DFT results

[DFT (LDA)] SrZn₂P₄ (I4/mmm, No. 139): calculated E_g = 0.0 eV
[DFT-PBEsol] MgScPt (I4mm, No. 107), lattice parameters set to MgScNi values: bulk resistivity × MFP, basal plane = 12.57 10⁻¹⁶ Ω m², ρλ along the c-axis = 9.312 10⁻¹⁶ Ω m²
[BLYP] Ti₃PtB₄ (Pmmm, No. 47): DOS within ~0.2 eV of E_F = 0.344 states/eV per atom
[DFT-PBEsol] TaPt (Cmcm, No. 63), under biaxial strain of +3% in the (010) plane, other dimensions fixed (remark: without LO-TO splitting): highest-frequency Γ mode without LO–TO splitting = 164 cm-1
[DFT (r2SCAN)] Na₂TiF₆ (P3̄1m, No. 162): lattice constant a = 5.353 Å, unit-cell edge length c = 4.619 Å, density = 3.011 g/cm³, mean distance to the closest neighbouring atom = 1.967 Å; vs experiment: Na2TiF6 (hexagonal, P-3m1): density 2.78 g/cm³
[WC] Mg2Si (Fm-3m) (remark: doubtful: the gap is so narrow that the bands may be crossed or inverted): calculated E_g = 0.1 eV; vs experiment: band gap 0.78 eV (0 K)
[hybrid DFT (HSE06)] CrO₂ (Pa3̄, No. 205): mean atomic volume = 9 Å³ per atom; vs experiment: CrO2 (P42/mnm): volume 9.50 Å³/atom (diffraction)
[HISS] A15-type V₃Ge, -2.4% [110] uniaxial strain: DOS within ~0.2 eV of E_F = 0.624 states/eV per atom, elastic strain energy = -0.124 meV per atom, uniaxial stress (tension positive) = -0.759 GPa
[DFT (r2SCAN)] YbWF₆ (Fm3̄m, No. 225): frequency of the lowest Γ-point optical mode (negative values denote imaginary frequencies) = 30.04 cm-1
[DFT (r2SCAN)] InAuSn (F4̄3m, No. 216): electronic mean free path at T = 300 K = 11.13 nm
[HSE06+BSE] BSeF (R3m, No. 160): binding energy of the lowest zero-momentum exciton = 0.660 eV, energy of the lowest optically active exciton = 4.417 eV, refractive index at 589 nm including excitonic effects = 2.418
[r2SCAN+rVV10] ordered KCaI₀.₅Br₂.₅ (P1, No. 1): KCaBr₃–KCaI₃ mixing energy (R3̄ endmembers as reference) = 3.286 meV per atom